When Al1 Co2 Mn1 (space group P4/mmm) is calculated with HSE06 hybrid DFT (remark: doubtful), the lowest q = 0 optical phonon frequency ν_opt (minus sign if imaginary) is 120.3 cm-1.
When BaZnGa3 (space group I-4m2) is calculated with DFT (PBEsol), the lowest q = 0 optical phonon frequency ν_opt (minus sign if imaginary) is 59.11 cm-1, the e-ph resistivity at room temperature (I ∥ ab) is 20.63 micro-ohm cm, the e-ph resistivity at room temperature (I ∥ c) is 25.63 micro-ohm cm, the dimensionless electron–phonon coupling λel-ph is 0.484 and the electron mean free path (EMFP) at room temperature is 7.497 nm.
We ran DFT (PBEsol) on Ag3 As2 Au1 Cs1 Rb1 (space group Cm) and found that its S-wave velocity of the polycrystalline material is 1.022 km s⁻¹ and its θD from elastic constants is 107.6 K.
When N2 Ti3 (space group R-3c) (in the Zr₃N₂ lattice) is calculated with r2SCAN meta-GGA, the DOS within ~0.2 eV of EF is 0.586 states/eV per atom.
In experiments on NaO (P-62m), the volume is 12.40 Å³/atom (diffraction). When disodium peroxide (space group P-6m2) is calculated with DFT (PBEsol), the average volume per atom is 13 Å3/atom.
When Cu1 Hg1 Zr2 (space group P4/mmm) is calculated with DFT (PBEsol), the single-crystal elastic constant C13 is 111.6 GPa, the single-crystal elastic constant C33 is 171.4 GPa, the single-crystal elastic constant C44 is 62.18 GPa, the polycrystalline Poisson's ratio ν (Hill average) is 0.367, the polycrystalline longitudinal sound velocity is 4.072 km s⁻¹ and the S-wave velocity of the polycrystalline material is 1.866 km s⁻¹.
When Cu2 Ni1 Sc3 (space group P4/mmm) is calculated with DFT (PBEsol) (remark: without LO-TO splitting), the maximum zone-center phonon frequency (no LO-TO splitting) is 248 cm-1.
When bismuth antimonate (space group I4₁/a) is calculated with DFT (PBEsol) (remark: doubtful: the cell is unstable against strain in DFT), the single-crystal elastic constant C11 is 192.3 GPa, the single-crystal elastic constant C12 is 151.4 GPa, the single-crystal elastic constant C13 is 79.34 GPa, the single-crystal elastic constant C33 is 166.2 GPa and the single-crystal elastic constant C44 is 22.77 GPa.
We ran optB88-vdW on palladium diselenide (space group P2₁/c) ((001) plane strained biaxially by +1%) and found that its strain energy Es is 0.953 meV/atom and its mean biaxial stress (tension positive) is 0.685 GPa.
When Li3 Nb1 Se2 Te2 (space group Cmm2) is calculated with HSE06 hybrid DFT, the calculated minimum direct band gap is 2.827 eV.
When Ba1 Ga1 (space group R-3m) is calculated with r2SCAN meta-GGA, the lattice parameter a is 4.451 Å, the c lattice constant is 27.58 Å, the ρ is 4.361 g/cc, the average nearest-neighbour interatomic distance is 3.031 Å, the shortest Ba–X distance (X in the first shell) is 3.492 Å and the maximum distance from Ba to its first-shell neighbors is 3.508 Å.
We ran MS0 on Al2 Ba1 Se4 (space group Cccm) (in the BaAl₂S₄ lattice) and found that its calculated E_gap is 3.6 eV.